Compound & Symmetry & System & Method & Remark & Highest phonon wavenumber at q = 0 (without LO–TO splitting) [cm^-1] & expt. \\
\hline
Cd7S3Te4 & Imm2, orthorhombic & - & MACE-MPA-0 (machine-learned potential) & without LO-TO splitting & 253 & - \\
Y2CuAu intermetallic & Fm-3m, cubic & - & PBEsol+U & without LO-TO splitting & 164 & - \\
GaSF & R3m, rhombohedral & at p = 6 GPa & CHGNet 0.3.0+D3(BJ) (machine-learned potential) & without LO-TO splitting & 626 & - \\
NbPtCuAl intermetallic & F-43m, cubic & - & MACE-MPA-0 (machine-learned potential) & without LO-TO splitting & 251 & - \\
CsMgAgTe2 & Cmme & - & GGA-PBEsol & without LO-TO splitting & 286 & - \\
Nb4Mo intermetallic & I4/m, tetragonal & - & HSE & without LO-TO splitting & 223 & - \\
BiAgSeS & P3m1, trigonal & - & SevenNet-0 (machine-learned potential) & without LO-TO splitting & 272 & - \\
platinum gallium germanide (PtGaGe) & F-43m, cubic & - & GGA-PBEsol & without LO-TO splitting & 165 & - \\
strontium ruthenium phosphide (SrRuP) & P4/nmm, tetragonal & (001)-plane biaxial strain: -0.8% & GGA-PBEsol & without LO-TO splitting & 375 & - \\
lanthanum disulfide (LaS2) & C2/m, monoclinic & - & HSE & without LO-TO splitting & 471 & - \\
W4Nb3Mo intermetallic & Cm, monoclinic & (001)-plane biaxial strain: +1.5%, cell clamped out of plane & r²SCAN & without LO-TO splitting & 266 & - \\
linzhiite (iron disilicide) & - & +2% strain applied along the [001] axis & vdW-DF3-opt1 & without LO-TO splitting & 511 & - \\
Ba2ZrTiN4 & P4mm & +1.2% biaxial strain in the (001) plane & r²SCAN & without LO-TO splitting & 786 & - \\
barium carbide (BaC2) & C2/m, monoclinic & - & HSE & without LO-TO splitting & 1933 & BaC2 (I4/mmm): highest zone-centre phonon 1833 cm⁻¹ (Raman) \\
strontium aluminum oxide (Sr2Al2O5) & C2/m, monoclinic & - & PET-OMat-S (machine-learned potential) & without LO-TO splitting & 718 & - \\
strontium copper telluride (SrCu2Te2) & I4/mmm, tetragonal & +1.2% strain applied along the [100] axis & rev-vdW-DF2 & without LO-TO splitting & 141 & - \\
Hf3CN2 & Immm, orthorhombic & - & PET-OMat-S (machine-learned potential) & without LO-TO splitting & 603 & - \\
molybdenum manganese silicide (MoMn2Si) & Fm-3m, cubic & - & PET-OMAD-S (machine-learned potential) & without LO-TO splitting & 330 & - \\
LaIrCo2 intermetallic & R-3m, rhombohedral & lattice fixed to that of LaFeCo2 & GGA-PBEsol & without LO-TO splitting & 290 & - \\
LiThNSe & R-3m, rhombohedral & - & GGA-PBEsol & without LO-TO splitting & 557 & - \\
K5CuSbAs & R3m, rhombohedral & - & GGA-PBEsol & without LO-TO splitting & 268 & - \\
PtPd3 intermetallic & Pm-3m, cubic & lattice fixed to that of PtNi3 & PET-OMat-S (machine-learned potential) & without LO-TO splitting & 350 & - \\
BaCuSn intermetallic & P-6m2, hexagonal & - & WC & without LO-TO splitting & 195 & - \\
YNiCdSi2 & I-4m2 & on the lattice of YNiZnSi2 & r²SCAN & without LO-TO splitting & 558 & - \\
ruthenium palladium platinum oxide (Ru2PdPtO8) & Immm, orthorhombic & - & GGA-PBEsol & without LO-TO splitting & 721 & - \\
Ti2RhNi intermetallic & P4/mmm, tetragonal & - & HSE & without LO-TO splitting & 330 & - \\
TaNbBi2O10 & Amm2 & - & r²SCAN+D3(BJ) & without LO-TO splitting & 916 & - \\
β-platinum dioxide & Pnnm, orthorhombic & under uniaxial strain of -4.5% in the [001] direction, other dimensions fixed & SG4 & without LO-TO splitting & 743 & unstrained PtO2 (α, P-3m1): highest zone-centre phonon 560 cm⁻¹ (Eg, highest of Raman-active modes only, Raman scattering) \\
sodium barium phosphide (Na4BaP2) & R-3m, rhombohedral & - & GGA-PBEsol & without LO-TO splitting & 245 & - \\
TaNiSi & F-43m & +2% biaxial strain in the (001) plane & HSE & without LO-TO splitting & 326 & - \\
BeAl2SiAs4 & I-42m & - & GGA-PBEsol & without LO-TO splitting & 505 & - \\
zinc selenide (ZnSe) & - & -1.5% strain applied along the [001] axis & SOGGA & without LO-TO splitting & 215 & unstrained ZnSe (zinc blende, F-43m): highest zone-centre phonon 205 cm⁻¹ (powder, 300 K, Raman scattering) \\